Calculated properties

* Ge4SSe2Te (Pm), +1% uniaxial strain along [010], other dimensions held: HSE06@PBE calculated minimum direct band gap 0.893 eV
* GeZrO3 (I4/m), under 1 GPa pressure: HSE06@PBE calculated minimum direct band gap 2.869 eV
* massicot (PbO), initial space group: Pbcm: rev-vdW-DF2 calculated minimum direct band gap 2.211 eV [measured: PbO (P4/nmm): smallest direct gap = 2.84 eV (300 K, optical absorption)]
* Cs4PdNiBi4 (C2/m): HSE calculated minimum direct band gap 1.301 eV
* ordered InSe0.5S0.5 (P3m1), under 3 GPa pressure: DFT-LDA calculated minimum direct band gap 0.400 eV
* β-Si3N4, 4 GPa, relaxed from P63/m: PBE+D3 calculated minimum direct band gap 4.373 eV [measured: Si3N4 (Fd-3m) at ambient pressure: band gap = 4.85 eV (powder, soft X-ray emission and absorption)]
* Ga3PAsSb (Imm2), on the lattice of Al3PAsSb: HSE calculated minimum direct band gap 1.007 eV
* HfSi5N8 (I-4), under uniaxial strain of +1.6% in the [001] direction: PBE0@PBE calculated minimum direct band gap 5.513 eV